Calculated properties

## TaMoAs2 [P-3m1]
r2SCAN results
atomic volume: 16.7 Å^3/atom

## AuCuNi3Sn2 [Cm]
r2SCAN results
atomic volume: 15.7 Å^3/atom

## Hf2CuGa [Fm-3m]
r²SCAN+D3(BJ)+SOC results
atomic volume: 17.0 Å^3/atom

## Sr3In4Ge2 [No. 12]
r2SCAN results
atomic volume: 28.5 Å^3/atom

## Sr3As2 [Immm]
LDA results
atomic volume: 37.4 Å^3/atom

## TaCo2In [Fm-3m]
PBEsol results
atomic volume: 14.0 Å^3/atom

## SiCO4 [No. 1]
r2SCAN results
atomic volume: 11.9 Å^3/atom

## NiSnSb [No. 166]
r2SCAN results
atomic volume: 20.8 Å^3/atom

## V2O3 [R-3]
PBEsol results
atomic volume: 9.7 Å^3/atom
observed: V2O3 (R-3c): volume 9.86 Å³/atom (diffraction)

## In3P2As [No. 119]
HSE06 results
atomic volume: 26.6 Å^3/atom

## Zr4Ti4Zn4Ga3Si [I222]
PBEsol results
atomic volume: 16.3 Å^3/atom

## TaV2N [No. 12]
MACE-MPA-0 (machine-learned potential) results
atomic volume: 12.3 Å^3/atom